Computed values

MnGaS2I in P2/m, on the lattice of MnGaSe2I | DFT-r2SCAN | magnetic moment per atom 0.0 μB/atom
rock-salt strontium selenide in No. 225 | DFT-PBE (remark: without LO-TO splitting) | top zone-centre optical mode 127 cm⁻¹ [observed: zone-centre TO phonon 141 cm⁻¹]
AlB5Sb6 in Amm2 | DFT (LDA) (remark: doubtful: it includes the strain energy of another functional's geometry) | enthalpy of formation 0.9 eV/atom
fcc lanthanum | DFT-r2SCAN | D(E) averaged from about 0.2 eV below to about 0.2 eV above EF 1.808 states/eV per atom | average Fermi velocity 4.152 10⁵ m/s | polycrystalline shear modulus in the Voigt-Reuss-Hill approximation 10.34 GPa | Young's modulus (Voigt–Reuss–Hill average) 26.91 GPa | C11 30.85 GPa | C12 18.36 GPa [observed: C11 34.5 GPa (fcc, single crystal, 298 K, metastable fcc phase), C12 20.4 GPa (fcc, single crystal, 298 K, metastable fcc phase); La (P63/mmc): shear modulus 15.2 GPa (polycrystal, 298 K), Young's modulus 38.4 GPa (low reliability)]
Pt2NBr in P-4m2 | optB88-vdW (remark: without LO-TO splitting) | top zone-centre optical mode 644 cm⁻¹
GaAl3O6 in R3 | GW (G0W0 from PBE) | calculated Eg^dir 7.403 eV [observed: GaAl3O6 (alloy, R-3c): band gap 7.88 eV (film, XPS energy-loss onset)]
rock-salt aluminum antimonide in No. 225 | DFT-PBEsol | D(E) averaged from about 0.4 eV below to about 0.4 eV above EF 0.514 states/eV per atom | ΔE relative to the ZB phase 146.2 meV/atom
rhombohedral NaZn4Sb2 in No. 166 | DFT-r2SCAN | mass density 5.652 g/cm³ | average nearest-neighbor distance ⟨dNN⟩ 2.739 Å | a-axis length 4.757 Å | unit-cell edge length c 23.75 Å | average Zn-site bond length (first coordination sphere) 2.881 Å
hexagonal WMo3S8 in No. 187, [11-20] axis strained uniaxially by +1.5% | PBE+D3(BJ) | average volume per atom 17 Å^3/atom
monoclinic Ge3SiO8 in No. 12 | rev-vdW-DF2 | electron effective mass m* 0.28 m_0
stage-2 LiC12 | rev-vdW-DF2 | enthalpy of formation -0.1 eV/atom
tetragonal PtPdGa2 in No. 123 | DFT-PBEsol | B0 176 GPa